First-principles data

1. La2PO2 (space group I4/mmm, no. 139): PET-OMat-S (machine-learned potential) lowest q = 0 optical phonon frequency ν_opt (minus sign if imaginary) 110.6 1/cm
2. HfTiCr4 (space group Pmma, no. 51), -1.5% uniaxial strain parallel to [100]: GGA-PBEsol average volume per atom 13.6 Å3/atom
3. TiV3Co8 (space group P-4m2, no. 115): r²SCAN mass density 7.772 g/cm3, ⟨d_NN⟩ 2.450 Å, lattice constant a 4.660 Å, cell length c 6.614 Å, Co-site bond length averaged over the 6 nearest neighbours 2.333 Å
4. MgTaCo6 (space group P4/mmm, no. 123): GGA-PBEsol lowest q = 0 optical phonon frequency ν_opt (minus sign if imaginary) 127.4 1/cm
5. RbAlS2 (space group P42/m, no. 84): HSE06+BSE median of the energy distribution of optical transitions 6.603 eV
6. MgGa2Te4 (space group C2, no. 5): GGA-PBEsol average volume per atom 31.4 Å3/atom
7. Zn3In2Se6 (space group R3, no. 146), +2.25% uniaxial strain parallel to [11-20]: HSE12 theoretical band gap 2.18 eV
8. NiAl2Cu3 (space group Pmmm, no. 47): r²SCAN (remark: without LO-TO splitting) highest phonon wavenumber at q = 0 (without LO–TO splitting) 350 1/cm
9. V4ZrS10 (space group P-3m1, no. 164), (0001) biaxial strain, ε = -1%: rev-vdW-DF2 D(E) averaged from about 0.4 eV below to about 0.4 eV above E_F 0.585 states/eV per atom, degree of spin polarisation around E_F 9.57 %, highest spin moment of any atom 0.555 Bohr magnetons, elastic strain energy 1.483 meV/atom, average in-plane stress (tensile positive) -1.315 GPa
10. Pb3Zn2Te5 (space group Cm): r²SCAN (remark: doubtful: it includes the strain energy of another functional's geometry) E_f -0.42 eV per atom
11. U2Ni2In (space group P4/mbm): HSE D(E) averaged from about 0.2 eV below to about 0.2 eV above E_F 0.535 states/eV per atom, degree of spin polarisation around E_F 26.31 %, highest spin moment of any atom 1.927 Bohr magnetons
12. RbTlF2 (space group Amm2, no. 38): r²SCAN average volume per atom 22.9 Å3/atom
13. Pb5SSe4 (space group C2/m): GFN1-xTB (tight binding) lowest q = 0 optical phonon frequency ν_opt (minus sign if imaginary) -59.55 1/cm
14. C14 TaCo2 (space group P63/mmc, no. 194), (0001) biaxial strain, ε = +1%: AM05 D(E) averaged from about 0.4 eV below to about 0.4 eV above E_F 1.438 states/eV per atom, elastic strain energy 4.011 meV/atom, average in-plane stress (tensile positive) 5.087 GPa
15. Sc4As3N (space group Pm-3m): MS-B86bl E_f -1.19 eV per atom
16. MnLi2SiTe4 (space group I-42m, no. 121): GGA-PBEsol lowest q = 0 optical phonon frequency ν_opt (minus sign if imaginary) 40.84 1/cm
17. Sc2BiSbTe6 (space group Cm, no. 8): HSE06+D3(BJ) theoretical band gap 1.01 eV
18. lithium niobite (LiNbO2), -1.5% uniaxial strain parallel to [1-100]: rSCAN theoretical band gap 1.77 eV
19. Ag2NiAu (space group P4/mmm, no. 123), at p = 4.5 GPa: r²SCAN average Fermi velocity 5.124 10⁵ m/s
20. ZnTe (space group P6422), -1% biaxial strain in the (10-10) plane: r²SCAN electron band mass 0.09 m_0; vs experiment: unstrained ZnTe (F-43m): electron mass 0.124 m_e
21. CrMoP8 (space group C2): MS-PBEl D(E) averaged from about 0.2 eV below to about 0.2 eV above E_F 0.080 states/eV per atom
22. InGa5AsSb5 (space group P3m1, no. 156), +1.2% uniaxial strain parallel to [0001]: PET-OMat-S (machine-learned potential) average volume per atom 30.2 Å3/atom
23. SrCF (space group C2/m, no. 12), (001) biaxial strain, ε = -1.5%: HSEsol theoretical lowest direct bandgap 5.154 eV
24. HfO3 (space group R-3m, no. 166): GGA-PBEsol D(E) averaged from about 0.4 eV below to about 0.4 eV above E_F 1.111 states/eV per atom
25. Cr4CoNiB4 (space group Pmmm, no. 47), (100) biaxial strain, ε = -1%: GGA-PBEsol D(E) averaged from about 0.2 eV below to about 0.2 eV above E_F 0.665 states/eV per atom, elastic strain energy 2.603 meV/atom, average in-plane stress (tensile positive) -4.824 GPa
26. trirutile ZnTa2O6: N12-SX theoretical lowest direct bandgap 4.679 eV; vs experiment: ZnTa2O6 (Pbcn): band gap 4.36 eV
27. Cs2SnPbSe6 (space group P1, no. 1): r²SCAN harmonic mean of the directional hole effective masses 1.842 m_0
28. Ca2PbBr6 (space group P-31m, no. 162): rev-vdW-DF2 C33 17.88 GPa, C44 5.74 GPa, ν_H 0.277
29. Cs2TlRhF6 (space group Fm-3m): HSE photon energy at which the absorption coefficient reaches 10 μm⁻¹ 5.002 eV, 589 nm reflectivity 6.438 %, optical constant n at 589 nm 1.680, Im(ñ) at 589 nm 0.000, optical constant n at 193 nm 1.456, Im(ñ) at 193 nm 0.169
30. CsBrF2 (space group R-3m, no. 166): SCAN (remark: doubtful: it includes the strain energy of another functional's geometry) E_f -1.96 eV per atom
31. β-TeO3: SG4 average volume per atom 11.7 Å3/atom; vs experiment: volume 11.27 Å³/atom (diffraction)
32. Li7Ni2 (space group P-31m): HSE D(E) averaged from about 0.2 eV below to about 0.2 eV above E_F 0.364 states/eV per atom